Computed values

Crystal; Space group; System; Functional; Remark; Theoretical energy gap [eV]; experiment
La₃Ni₂N₃P₂; I4/mmm; -; vdW-DF3-opt2; -; 0.00; -
K4BiSb3S4Se4; Cm; -; GW (G0W0 from PBEsol); -; 1.42; -
HfGeO₄; Cmmm; (010)-oriented surface, 13.3 Å thick; DFT (PBEsol); -; 1.38; -
Mg₄PdZn₂; -; film, in (0001) orientation,, about 7 Å thick, orientation given in the ordered crystal's axes, with lithium in place of the outermost magnesium; HSE06 hybrid DFT; -; 0.00; -
WMoGe2; P-6m2; (11-20) surface, 9.5 Å film; HSE06 hybrid DFT; -; 0.00; -
TiIrGe; Pnma; (001)-oriented surface, 7.3 Å thick; mBEEF; -; 0.00; bulk TiIrGe (Pnma): band gap 0 eV (a metal, no gap)
Zr₃S₂Se₄; C2/m; nanosheet, 1 monolayer; DFT-LDA; -; 0.55; -
Mg₂Pb₃S₃Se₂; R3m; (112̄0)-oriented surface, 6.0 Å thick; AM05; -; 0.41; -
Al₂TeSe₄; I4/m; -; MGGAC; -; 2.34; -
hexagonal CdTe; -; -; HSE06 hybrid DFT; -; 1.55; CdTe (P63mc): band gap 1.47 eV (film, UV-Vis absorption)
Ca6HfSe8; Fm-3m; -; HSE06 hybrid DFT; -; 2.82; -
Ag; Fm-3m; (311) surface, 15.9 Å film; SCC-DFTB (tight binding); -; 0.00; bulk Ag (Fm-3m): band gap 0 eV (a metal, no gap)
Au₂Ag₂SnBi; I4mm; (100)-oriented surface, 6.2 Å thick; SG4; -; 0.00; -
CrIr₂; Cmcm; (001)-oriented surface, 10.6 Å thick; DFT (PBEsol); -; 0.00; -
Au12Ge; Im-3; (001) surface, 3.8 Å film; HISS; -; 0.00; -
ordered ScIn₀.₅Ga₂Al₀.₅As₄; Pm; -; evGW@r2SCAN; -; 1.35; -
ordered ZrSe₀.₇₅Te₁.₂₅; Pm; nanosheet, 1 monolayer; rev-vdW-DF2; -; 0.00; -
half-Heusler ZrPdGe; F4̄3m; -; HISS; -; 0.84; -
ZrNi₃Zn₂; P3̄m1; (101̄0)-oriented surface, 10.8 Å thick; r2SCAN+rVV10; -; 0.00; -
diamond (C); -; (111)-oriented surface, 4.1 Å film with H-terminated surfaces; optB88-vdW; -; 2.93; bulk C (diamond, Fd-3m): band gap 5.45 eV (298 K)
Ti₄WGe₃; I4/mcm; (101)-oriented surface, 11.3 Å thick; HSE06 hybrid DFT; -; 0.00; -
NbCr₂Se₆; C2/m; nanosheet, 1 monolayer; HSE06 hybrid DFT; -; 0.00; -
BaMgAu₂Zn; -; film, in (100) orientation,, approximately 9 Å thick, with Ag on the outermost Au sites; HSE06 hybrid DFT; -; 0.00; -
BaMgPH; P4/nmm; -; vdW-DF3-opt2; -; 1.50; -
SrTe₃; P4̄2₁m; (100)-oriented surface, 7.8 Å thick; PBEsol+D3(BJ); -; 1.12; -
YAuO2; R-3m; (11-20) surface, 12.4 Å film; HISS; -; 3.82; -
BaAgCrTe₃; P2₁/m; (010)-oriented surface, 8.5 Å thick; HSE06 hybrid DFT; doubtful: the k-mesh, or the interpolation on it, may be too coarse; 0.00; -
epsilon-HFeO₂; Pmn2₁; -; HSE06 hybrid DFT; -; 2.58; -
CaMg₂Bi₂; Fmmm; -; HSE06 hybrid DFT; -; 0.16; -
SbSe₂; R3̄m; -; HSE06+D3(BJ); -; 0.00; -
IrCo2Al4; R-3m; -; HSE12s; -; 0.00; -
BiSeBr; P63mc; sheet, 1 layer; rev-vdW-DF2; -; 1.60; bulk BiSeBr (Pnma): optical gap 1.54 eV (light polarised E perpendicular to c)